Computed values

[r2SCAN+rVV10] one Cr adatom on Stone-Wales-defective free-standing graphene, as adsorbed (remark: this method missed its lab check; the atom heals the defect): normal distance to the central plane of the 2D layer = 2.37 Å
[RPBE//r2SCAN+rVV10] (111) CaF₂, reaction Ca* + 2 F* + 2 HCl(g) → Ca vacancy + CaCl2(g) + 2 HF(g) at a top Ca atom (originally bonded to 7 F), surface unit cell of 1.52 nm² (remark: r2SCAN+rVV10 missed its lab check on which materials etch): overall reaction energy, normalised to the number of atoms removed = 4.42 eV
[scalar-relativistic PBE0] Ne–Co pair (neutral atoms, isolated), lowest electronic state found, classical scattering, repulsive part of the potential, vs. center-of-mass energy (remark: not checked against measurements): momentum-transport cross section for collisions at 100 eV = 2.52 Å², momentum-transport cross section for collisions at 300 eV = 1.40 Å², momentum-transport cross section for collisions at 1000 eV = 0.667 Å², momentum-transport cross section for collisions at 3000 eV = 0.308 Å²
[LC-ωPBE-D3(BJ)/SMD//B3LYP-D4] Si-Si bond oxidation by H₂SO₅ in water (silicon cluster model SiH₂(SiH₃)-SiH₃), 1 mol dm⁻³ preassociated etchant, 3 further water molecules treated explicitly, oxidation in one elementary step (remark: this method missed its lab check; the change with temperature is unreliable): log₁₀(k_TST/s⁻¹) per bond (80 °C, [preassociated etchant] = 1 M) = -11.3, log₁₀(k_TST/s⁻¹) per bond (130 °C, [preassociated etchant] = 1 M) = -9.3
[r2SCAN-D4//ωB97X-D3(BJ)] the gas-phase dissociation MoBr(CO)4 → MoBr(CO)3 + CO (remark: not checked against measurements): dissociation energy at 0 K = 1.21 eV
[B2GP-PLYP-D3(BJ)//ωB97X-D3(BJ)] ReOF₂⁺ + F + 2e⁻ channel in electron ionization of gaseous ReOF₃ (remark: not checked against measurements; a ground state's spin is unsure): 0 K thermochemical limit for the reaction = 13.75 eV
[rev-vdW-DF2] Al: V/N = 16.5 Å³/atom [measured: volume = 16.41 Å³/atom (diffraction)]
[LDA on r2SCAN+rVV10 geometries] Si impurity replacing Hf at the 180° DW on (010) in the polar o-phase (Pca2_1) of HfO₂, with the tetragonal pattern kept and the polar layers in register, at -1% biaxial strain across the polar axis, charge 0, defect at (0, 0, 0) of the non-polar parent's cell, one defect per 53 Å² of wall (remark: not checked against measurements; the wall slides freely from some places; the wall is held partway through a step, so it depends on the defects' spacing): binding energy of the defect to the domain wall, positive for attraction = 0.764 eV
[RPBE + defect scattering theory] Al₃Ni intermetallic [Pnma] (remark: not checked against measurements): residual resistivity per at.% excess Al in the dilute limit, with Ni vacancies as the compensating defect = 16.7 μΩ cm, residual resistivity per at.% of excess Ni (dilute limit, with Ni on Al's site as the compensating defect, at the 8d Al site) = 20.5 μΩ cm
[HSE06 on r2SCAN geometries] amorphous InGaZnO4, Zn atom (bonded to 4 O at 1.89 to 2.01 Å) (the higher in coupling of 2 such), defect-free, quenched sample 6 (remark: such values missed their lab check; a learned potential made the glass): ⁶⁷Zn C_Q = 29.3 MHz
[rev-vdW-DF2//r2SCAN+rVV10] clean Cu(111), reaction [C6H12S]H* + RuO4 → [C6H12S]ORuO2(OH)* at a full inhibitor layer of hexanethiol (bound by HexSH → C6H13S* + ½ H2; 6.1 per nm²), 1.48 nm² surface unit cell (remark: not checked against measurements; other bonds change too): ΔE_r for forming the adsorbed products from the non-interacting reactants = -0.84 eV
[BEEF-vdW on rescaled rev-vdW-DF2 geometries] one aluminum atom incorporated on the titanium sublattice of TiSi at 5.1 Å below the Si/Ti-terminated (210) face, axes b < c < a (remark: the same calculation in rev-vdW-DF2 missed its lab check on pure metals): energy to replace one titanium atom with aluminum using the elemental solids as reservoirs = 2.69 eV
[binary-encounter-Bethe (BEB) theory on Hartree-Fock orbitals with an ωB97M-V threshold] gaseous TiF(OH)2, name: fluorodihydroxotitanium (remark: not checked against measurements; Hartree-Fock's electronic state may differ from DFT's): peak value of the total electron ionisation cross-section Q_ion = 7.64 Å², incident electron energy at maximum ionization cross section = 102 eV
[ωB97M-V/C-PCM//B3LYP-D4] Si–C bond cleavage in the SiC or SiCO cluster model Si(OH)₃-CH₂SiH₃ by F⁻ in aqueous solution, with 3 extra explicit water molecules and 1 M etchant, via an associative route (remark: this method missed its lab check; the change with temperature is unreliable): log10 of the per-bond transition state theory rate in s⁻¹ at 80 °C in 1 M etchant = -7.4
[HSE06 ΔSCF on r2SCAN+rVV10 geometries] α-cristobalite SiO₂(101) slab terminated by 2.4 Me3SiO and 2.4 OH groups per nm² of surface, O atom (in O3; bonded to O, and to Si of the surface) of reacted O3 (turned into CH3O3 (with CH3 from the slab, on Si)), surface coverage 0.61 nm⁻² (remark: its lab check passed, but had no case like this; one of several forms of this termination; other products may be lower; less sure, as electrons probably drifted into a level that the hole pulls down): O 1s core ionization energy (relative to the vacuum level of the surface with no adsorbate, calibrated using one experimental peak) = 537.81 eV, O 1s CLS relative to the substrate component = 0.58 eV
[r2SCAN+rVV10] H₂ adsorbate on a bare silicon (100) substrate, p(2×2) buckled-dimer surface, undissociated, 0.85 molecules/nm²: substrate deformation energy E_def,sub = 0.00 eV, adsorbate contribution to the deformation energy = 0.00 eV, interaction energy of the deformed adsorbate and surface = -0.06 eV, ΔE_c,nl on adsorption (nonlocal dispersion term) = -0.03 eV, change in zero-point vibrational energy on adsorption = 0.03 eV, harmonic wavenumber of the highest-frequency adsorbate mode = 4368 cm⁻¹